Calculated properties

Q: What does vdW-DF3-opt2 give for trigonal Ca2MgSe3 (P-3m1)?
A: The theoretical smallest direct gap is 2.721 eV.

Task: estimate the HSE06 result for monoclinic IrN2 (P21/c).
Answer: theoretical smallest direct gap 1.843 eV

Q: What does HSE06 give for Al2In2N2PAs (Pmm2)?
A: The density of states N(E) averaged over approximately E_F ± 0.2 eV is 0.081 states/eV per atom.

Q: What does mBEEF give for monoclinic V3GaO8 (Cm) (uniaxially strained by -3.6% along [010], zero transverse strain)?
A: The net magnetization is 0.17 μB per atom.

Task: estimate the PBEsol+SOC result for cubic Ti6PdSb (Pm-3).
Answer: theoretical band gap 0.00 eV

Q: What does PBEsol give for tetragonal ReO3 (P4/mmm)?
A: The bulk resistivity at room temperature is 5.2 micro-ohm cm.
In experiments on ReO3 (Pm-3m), the resistivity is 9.2 μΩ cm (295 K).

Task: estimate the r2SCAN result for tetragonal SrCaO2 (P4/mmm).
Answer: E_f -3.05 eV atom⁻¹

Q: What does rigid-ion Morse (force field) give for cuprite Cu2O (+4.5% shear, axes [110] and [001])?
A: The lowest ω_opt(Γ) (< 0 if imaginary) is -39.44 cm^-1.

Q: What does r2SCAN give for rhombohedral NaLiSn2I6 (R3)?
A: The stiffness matrix element C13 is 6.90 GPa, the stiffness matrix element C33 is 17.55 GPa, the stiffness matrix element C44 is 6.51 GPa, the ν_H is 0.285, the speed of sound (longitudinal, polycrystalline) is 1.967 km/s and the transverse wave speed c_T in a polycrystalline solid is 1.079 km/s.

Task: estimate the HSE06 result for Al7N2P4As (R3m).
Answer: theoretical smallest direct gap 0.401 eV and harmonic mean of the directional hole effective masses 0.343 m₀

Q: What does optB88-vdW give for monoclinic RbKAuAs (P21/m)?
A: The CBM effective mass is 0.34 m₀.

Task: estimate the MACE-MPA-0 (machine-learned potential) result for monoclinic SrZrP2O8 (C2/m).
Answer: V/N 14.7 Å3/atom

Task: estimate the LDA result for Cu2HgGeSe2Te2 (Fmm2) (-0.8% biaxial strain in the (010) plane).
Answer: V/N 24.7 Å3/atom

Task: estimate the r²SCAN+SOC result for tetragonal GdOF (P4/nmm).
Answer: largest local magnetic moment (spin contribution) 6.701 Bohr magnetons and largest orbital moment magnitude on any atom 0.008 Bohr magnetons

Task: estimate the MS1 result for hexagonal YTaB4 (P6/mmm).
Answer: density of states N(E) averaged over approximately E_F ± 0.2 eV 0.144 states/eV per atom

Task: estimate the r2SCAN result for hexagonal AuCoSe2 (P63/mmc).
Answer: density of states N(E) averaged over approximately E_F ± 0.2 eV 0.090 states/eV per atom

Q: What does HSE06 give for hexagonal FePd5 (P-62m)?
A: The V/N is 14.7 Å3/atom.

Task: estimate the SCAN+rVV10 result for orthorhombic Ga5P3Se3 (Pmm2).
Answer: CBM effective mass 0.21 m₀

Task: estimate the WC result for Y4HfZrZn6 (C2/m).
Answer: density of states N(E) averaged over approximately E_F ± 0.4 eV 0.921 states/eV per atom

Task: estimate the HISS result for orthorhombic CaCd2Zn2Te5 (Imm2).
Answer: theoretical smallest direct gap 2.235 eV

Task: estimate the r2SCAN result for Ag2Au (Cmcm).
Answer: density of states N(E) averaged over approximately E_F ± 0.2 eV 0.269 states/eV per atom, Drude plasma energy ħω_p averaged over directions 8.040 eV and directionally averaged resistivity–mean free path product 9.833 10⁻¹⁶ Ω m²

Q: What does HSE06 give for orthorhombic ReRh2 (Cmcm) (-2% equibiaxial strain in (010))?
A: The V/N is 13.3 Å3/atom.

Q: What does PBEsol give for tetragonal ZrAsP (P4/nmm)?
A: The (ρλ)_ab is 10.63 10⁻¹⁶ Ω m², the ρ_0λ along c is 42.95 10⁻¹⁶ Ω m², the ν_H is 0.317, the speed of sound (longitudinal, polycrystalline) is 5.643 km/s, the transverse wave speed c_T in a polycrystalline solid is 2.922 km/s and the Debye temperature derived from elastic moduli is 376.7 K.

Q: What does PET-OMat-S (machine-learned potential) give for rhombohedral YSc2AlN4 (R-3m)?
A: The lowest ω_opt(Γ) (< 0 if imaginary) is 131.2 cm^-1.

Task: estimate the GFN1-xTB (tight binding) result for tetragonal PbSi4C5 (I-4) (remark: without LO-TO splitting).
Answer: highest Γ-point phonon frequency 743 cm^-1

Task: estimate the HSEsol result for AlBAsSb (R3m) (at 8 GPa).
Answer: theoretical band gap 0.00 eV

Q: What does PBEsol give for trigonal CdHgBe2Te4 (P3m1)?
A: The lowest ω_opt(Γ) (< 0 if imaginary) is 18.85 cm^-1.

Q: What does LDA give for cubic FeRu3Si4 (Im-3m)?
A: The theoretical band gap is 0.00 eV.

Q: What does PET-OMat-S (machine-learned potential) give for Ta6NiPt3 (Amm2) (+1.5% biaxial strain in the (100) plane)?
A: The lowest ω_opt(Γ) (< 0 if imaginary) is 41.09 cm^-1.

Task: estimate the LDA result for Ge3O4 (P21/c) (-0.75% uniaxial strain along [001]).
Answer: theoretical band gap 2.37 eV

Q: What does r²SCAN-L give for TiNb2Mn3 (P4/mmm) (+1% uniaxial strain along [100])?
A: The net magnetization is 0.07 μB per atom.

Task: estimate the PBEsol result for triclinic Ag2InAlSeS3 (P1).
Answer: CBM effective mass 0.13 m₀